Simulation summary

With DFT (r2SCAN), we obtain for the (001) WSr₁₆Si₇O₃₂ surface (space group P1, No. 1) (remark: perhaps lowered by a distortion) an E_surf of 0.91 J/m2.

Calculations on Li3Pd2Ga (space group I41/amd) with DFT (r2SCAN) yield a net spin moment of 0.00 μ_B/atom.

With DFT (r2SCAN), we obtain for the (001) RhHo₂Ge₂ surface (space group C2/m, No. 12) an E_surf of 1.22 J/m2.

Experiment gives Bi2TeSe2 (R-3m) a formation enthalpy of -128 kJ/mol. With vdW-DF-cx, we obtain for skippenite (Bi₂TeSe₂) a formation energy of -0.30 eV/atom.

Calculations on the (103) LuSr₄Ba₁₁O₁₆ surface (space group I4/mmm, No. 139) with DFT (r2SCAN) yield an E_surf of 0.51 J/m2.

With DFT (r2SCAN), we obtain for CoCuS₄ (space group P2₁/c, No. 14) (remark: the magnetic order is undecided) a largest atom-resolved magnetic moment of 0.78 Bohr magnetons, a saturation magnetic polarisation J_s of 0.05 T, an abs((N_↑ − N_↓)/(N_↑ + N_↓)) at E_F of 57 % and an energetic preference for ferromagnetism over the lowest-lying alternative ordering of 3 meV per magnetic atom.

Calculations on the (001) WNbO₅ surface (space group C2/c, No. 15) with DFT (r2SCAN) yield an E_surf of 0.64 J/m2.

Calculations on H at infinite dilution in NbTi₂C₃ (space group Pnma, No. 62) with DFT (r2SCAN) yield a ΔH_sol(H on C site) of -0.78 eV, a heat of solution of hydrogen on the carbon sublattice at the solubility limit of -0.33 eV and a H_C defect relaxation volume ΔV_rel of 0.8 Å^3.

Calculations on CuSi₂P₃ (space group Cc, No. 9) with DD-r2SCANH with spin-orbit coupling yield an energy by which the lowest direct gap exceeds the band gap with the DD-r2SCANH functional of 0.00 eV.

With r2SCAN+rVV10, we obtain for In₂AuNi (space group P3̄m1, No. 164) a formation energy of -0.21 eV/atom.

With DFT (r2SCAN), we obtain for RbMn4Se8 (space group R-3m) (remark: with most of the surface rearranged) an elongation of the equilibrium morphology of 1, a flatness of the Wulff polyhedron of 2.14, a Wulff area fraction of the main facet family of 56 %, an area-weighted mean surface energy from the Wulff construction of 0.209 J/m2 and a formation energy ΔE_f for a 5 nm crystallite of -0.754 eV/atom.

Calculations on a (21̄1̄2) slab of K₂TeO₃ (potassium tellurate(IV)) (space group P3̄, No. 147) with DFT (r2SCAN) yield an E_surf of 0.30 J/m2.

Calculations on Heusler Ni₂LiGe with DFT (r2SCAN) yield a net spin moment of 0.00 μ_B/atom.

With DFT (r2SCAN), we obtain for rock-salt yttrium(III) nitride a modulus of rigidity of 129 GPa and a Young modulus of 308 GPa.

Calculations on clinopyroxene FeMgSi₂O₆ (space group C2/c, No. 15) with hybrid DFT (HSE06) yield a calculated E_g (direct) of 3.52 eV.

Calculations on BaAl3Si (space group I4mm) with DFT (r2SCAN) yield a bulk modulus of 58 GPa.

Calculations on the (011̄1) In₂Mg₂S₅ surface (space group P3m1, No. 156) with r2SCAN+rVV10 yield an E_surf of 0.54 J/m2.

With DFT (r2SCAN), we obtain for CuSi₂Sb₃ (space group Cc, No. 9) a formation energy of 0.13 eV/atom.

With DFT (r2SCAN), we obtain for the (111) NiHfSi₂ surface (space group P4/nmm, No. 129) (no spin) a work function Φ of 4.44 eV.

With DFT (r2SCAN), we obtain for Na₂Ge₃P₃ (space group C2/m, No. 12) a net spin moment of 0.00 μ_B/atom.

Calculations on HgGeSb₂ (space group I4̄2d, No. 122) with r2SCAN+rVV10 yield a lowest energy change on exchanging the positions of two dissimilar atoms of 0.47 eV.

Calculations on PtCo₄ (space group P2₁/m, No. 11) with r2SCAN+rVV10 yield a bulk modulus of 236 GPa.

Calculations on a neon interstitial (Neᵢ) in YB₄ (yttrium tetraboride) (space group P4/mbm, No. 127) with DFT (r2SCAN) yield a Ne binding energy (one added atom) of -4.03 eV, a relaxation volume of one Ne interstitial of 8.6 Å^3 and a Ne-induced change in net cell magnetic moment (one atom added) of 0.00 Bohr magnetons.

Calculations on Ni₃Hf₃Sb₄ (space group I4̄3d, No. 220) with r2SCAN+rVV10 yield a volume of 18.3 A^3/atom.

In the lab, Cd2BaAs2 (P-3m1) shows a band gap of 0.73 eV (powder, photoluminescence) and a band gap of 0.4 eV (CaAl2Si2-type trigonal, ceramic, four-probe electrical resistivity versus temperature). With hybrid DFT (HSE06), we obtain for CaAl2Si2-type Cd₂BaAs₂ (space group P3̄m1, No. 164) a calculated E_g (direct) of 0.98 eV and a calculated E_gap with SO coupling of 0.87 eV.

With r2SCAN+rVV10, we obtain for In₄NiLi (space group I4/mcm, No. 140) a net spin moment of 0.00 μ_B/atom.

Calculations on AlZnAsS (space group R3m, No. 160) with the study of doping limits (r2SCAN+rVV10, against HSE06's band edges) yield an E_CBM − E_pin for n-type doping of 0.75 eV.

With DFT (r2SCAN), we obtain for Ru₈CaSr₇F₄₈ (space group P1̄, No. 2) a volume of 12.7 A^3/atom.

With r2SCAN+U+rVV10, we obtain for orthorhombic perovskite scandium chromite a net spin moment of 0.00 μ_B/atom.

Calculations on Mg2AuBS4 (space group I-42m) with hybrid DFT (HSE06) yield a calculated E_g (direct) of 3.07 eV, a calculated E_gap with SO coupling of 2.30 eV, a ρ of 4.17 g/cm3 and a decomposition energy ΔE_d (compound minus competing phases) of 102 meV/atom.

With DFT (r2SCAN), we obtain for the (112̄0) Bi₂CuNi surface (space group P3̄m1, No. 164) (no spin) a work function Φ of 4.36 eV.

With DFT (r2SCAN), we obtain for Fe₅ZrSi₃ (space group Pnma, No. 62) a formation energy of -0.39 eV/atom.